Computed values

crystal  space group  system  method  result  experiment
ZnS (zinc sulphide)  P3m1  -  HSE06 hybrid DFT  lattice constant a 3.836 Å; lattice constant c 31.34 Å; density 4.053 g/cm³; mean distance to the nearest neighbour 2.349 Å; shortest distance from Zn to its first shell of neighbours 2.348 Å; longest distance from Zn to its first shell of neighbours 2.353 Å  ZnS (phase not stated): density 4.08 g/cm³
ScIn2AlN4  Amm2  5 GPa  r2SCAN meta-GGA  lattice constant a 3.366 Å; lattice constant b 6.829 Å; lattice constant c 9.400 Å; density 5.497 g/cm³; mean distance to the nearest neighbour 1.988 Å; shortest distance from Al to its first shell of neighbours 1.889 Å  -
CrAs2 (chromium diarsenide)  C2/m  uniaxially strained by +4.5% along [001]  r2SCAN meta-GGA  lattice constant a 8.925 Å; lattice constant b 3.162 Å; lattice constant c 7.731 Å; density 7.197 g/cm³; mean distance to the nearest neighbour 2.456 Å; shortest distance from Cr to its first shell of neighbours 2.451 Å  -
NiIn6  P4/mmm  -  r2SCAN meta-GGA  lattice constant a 4.422 Å; lattice constant c 8.388 Å; density 7.568 g/cm³; mean distance to the nearest neighbour 2.817 Å  -
BaSnF6 (barium hexafluorostannate)  R-3  -  r2SCAN meta-GGA  lattice constant a 7.408 Å; lattice constant c 7.383 Å; density 5.254 g/cm³; mean distance to the nearest neighbour 2.077 Å  a = 7.428, c = 7.418 Å (single crystal, single-crystal X-ray diffraction)
Ta4Nb3  P6/mmm  -3.6% biaxial strain in the (0001) plane  r2SCAN meta-GGA  lattice constant a 5.024 Å; lattice constant c 5.639 Å; density 13.51 g/cm³; mean distance to the nearest neighbour 2.647 Å; shortest distance from Nb to its first shell of neighbours 2.512 Å; longest distance from Nb to its first shell of neighbours 2.512 Å  -
Zr2CuAs4  P-4m2  -  r2SCAN meta-GGA  lattice constant a 3.766 Å; lattice constant c 9.146 Å; density 6.987 g/cm³; mean distance to the nearest neighbour 2.594 Å  -
Mg2H2O3  P-3m1  uniaxially strained by -1% along [11-20]  HSE06+D3  lattice constant a 3.037 Å; lattice constant c 7.302 Å; density 2.827 g/cm³; mean distance to the nearest neighbour 1.432 Å; shortest distance from O to its first shell of neighbours 0.957 Å; longest distance from O to its first shell of neighbours 2.139 Å  -
ScIrGa2  Cmcm  -  r2SCAN meta-GGA  lattice constant a 4.197 Å; lattice constant b 9.637 Å; lattice constant c 6.609 Å; density 9.357 g/cm³; mean distance to the nearest neighbour 2.591 Å; shortest distance from Ga to its first shell of neighbours 2.536 Å  -
CdTe  Cmc21  -  r2SCAN meta-GGA  lattice constant a 4.634 Å; lattice constant b 8.020 Å; lattice constant c 7.597 Å; density 5.647 g/cm³; mean distance to the nearest neighbour 2.839 Å; mean distance from Cd to its 4 nearest neighbours 2.841 Å  CdTe (cubic, F-43m): density 5.85 g/cm³
Ti3Cu2  I4/mmm  4 GPa  r2SCAN meta-GGA  lattice constant a 3.052 Å; lattice constant c 15.38 Å; density 6.278 g/cm³; mean distance to the nearest neighbour 2.598 Å  -
Fr3Cs3H2F4  C2/m  -  r2SCAN meta-GGA  lattice constant a 22.82 Å; lattice constant b 4.369 Å; lattice constant c 7.563 Å; density 5.347 g/cm³; mean distance to the nearest neighbour 3.067 Å; β of the conventional cell 109.3 °  -
La2NiAg  R3m  -  r2SCAN meta-GGA  lattice constant a 4.170 Å; lattice constant c 22.19 Å; density 6.624 g/cm³; mean distance to the nearest neighbour 2.946 Å  -
SnGeO4  P-42_1m  -  r2SCAN meta-GGA  lattice constant a 4.584 Å; lattice constant c 6.084 Å; density 6.633 g/cm³; mean distance to the nearest neighbour 1.919 Å  -
V4MoAl  P4/mmm  4 GPa  r2SCAN meta-GGA  lattice constant a 3.057 Å; lattice constant c 8.744 Å; density 6.641 g/cm³; mean distance to the nearest neighbour 2.572 Å; shortest distance from Al to its first shell of neighbours 2.642 Å; longest distance from Al to its first shell of neighbours 3.057 Å  -
Ga4TeS3  P3m1  -2.25% biaxial strain in the (0001) plane  r²SCAN+D3(BJ)  lattice constant a 3.627 Å; density 4.561 g/cm³; mean distance to the nearest neighbour 2.377 Å; shortest distance from Ga to its first shell of neighbours 2.338 Å; longest distance from Ga to its first shell of neighbours 2.552 Å  -